Calculated properties

Formula & Symmetry & Case & Functional & Remark & Result & experiment \\
\hline
gallium tantalate & Pbcn & - & HISS & - & calculated E_gap 5.5 eV & GaTaO4 (P2/c): band gap = 4.61 eV (powder, diffuse reflectance) \\
Sc3CoIn2 & P4/mmm & - & DFT-PBEsol & - & frequency of the lowest Γ-point optical mode (negative values denote imaginary frequencies) 74.68 cm^-1 & - \\
Ti3C2As & P63/mmc & neutral As interstitial, 48-atom cell & DFT-r2SCAN & - & maximum displacement of a host atom from its unrelaxed position 0.766 Å & - \\
YbAl2Si2 & P-3m1 & (11-20) surface, 12.4 Å film & DFT-HSE06 & - & work function 3.8 eV & - \\
CaInBr3 & - & (010) thin film, ~14 Å thick, outermost In replaced by Tl & DFT-HSE06 & - & calculated E_gap 3.3 eV & - \\
Li4SrBi2(11-20) surface & R-3m & film 4.8 angstroms in thickness & DFT-PBEsol & - & specific surface energy 0.6 J m⁻² & - \\
Zn3S2Se & I-4m2 & Cd incorporated on the Zn sublattice (Cd_Zn) (next to 4 S), site fraction 1/15 & r2SCAN+D3(BJ)-ATM & - & calculated width of the largest electronic gap close to EF 2.265 eV; calculated ε(lowest unoccupied) − ε(highest occupied) 2.265 eV & - \\
La2Y4Sn3N2 & I-4m2 & - & MS-B86bl & - & average DOS within approximately ±0.4 eV of the Fermi level 0.208 states/eV per atom & - \\
ZrTi2N & Cmmm & neutral Zr vacancy defect (Vac_Zr), 36-atom supercell, referenced to the pure elements & DFT-r2SCAN & - & defect formation enthalpy ΔHf 4.6 eV & - \\
MgPb2S2Se(11-20) surface & P3m1 & film 8.1 angstroms in thickness & DFT-PBEsol & - & IP 5.0 eV & - \\
Y3Au2Ag & P4/mmm & - & WC & - & average DOS within approximately ±0.4 eV of the Fermi level 0.719 states/eV per atom & - \\
IrPt4Pd3 & C2/m & - & DFT-r2SCAN & - & average DOS within approximately ±0.4 eV of the Fermi level 1.389 states/eV per atom & - \\
LaPdGe2Si & - & (100) thin film, thickness ≈ 11 Å, indices referred to the ordered cell & DFT-PBEsol & - & cell parameter a 4.438 Å; unit-cell parameter b 9.691 Å; average nearest-neighbor distance 2.578 Å; thickness between the outermost atoms 9.167 Å & - \\
NpAl2 & Fd-3m & neutral Np-on-Al antisite (Np_Al), supercell of 24 atoms, under neptunium-rich conditions & DFT (LDA) & doubtful & defect formation enthalpy ΔHf 0.6 eV & - \\
Hf6InSb & Pm-3 & Pb incorporated on the Sb sublattice (Pb_Sb), site fraction 1/4 & DFT-r2SCAN & - & cell parameter a 5.567 Å; mean dopant-site bond length (CN = 12) 3.152 Å; volumetric strain based on volume per atom 0.448 % & - \\
ZrSiO4 & I41/amd & Bi substituting for Si, 1 in 8 & DFT-PBEsol & - & ΔE_sub 9.0 eV & - \\
Ca2ZnGa4Al3 & C222 & In incorporated on the Ga sublattice (In_Ga) (site 2 of 3), site fraction 1/12 & BLYP & - & average DOS within approximately ±0.4 eV of the Fermi level 0.235 states/eV per atom & - \\
IrPtSi4 & Fddd & Al incorporated on the Si sublattice (Al_Si), site fraction 1/16 & DFT-r2SCAN & - & ΔE_sub -0.8 eV & - \\
SrCu2As2 & - & (100) film, about 11 Å thick (on the ordered crystal's own axes), with Pd for the outermost Cu & HISS & - & calculated E_gap 0.0 eV & - \\
TaMoS4 & R3m & neutral S vacancy defect (Vac_S) (site 4 of 4), 24-atom supercell, referenced to the pure elements & rVV10 & - & defect formation enthalpy ΔHf 3.3 eV & - \\
U2N2Te & I4/mmm & - & DFT-PBEsol & - & V/N 18 A^3/atom & volume = 19.80 Å³/atom (diffraction) \\
Ca2IrO4 & Cmmm & neutral interstitial Ca (Ca_i), calculated in a cell of 28 atoms & DFT-HSE06 & - & average DOS within approximately ±0.4 eV of the Fermi level 0.257 states/eV per atom & - \\
ordered Sn0.25Si0.75 & P3m1 & - & AM05 & - & average DOS within approximately ±0.4 eV of the Fermi level 0.090 states/eV per atom & - \\
Ni2Se3(10-11) surface & R-3c & film 5.0 angstroms in thickness & HISS & - & work function 5.6 eV & - \\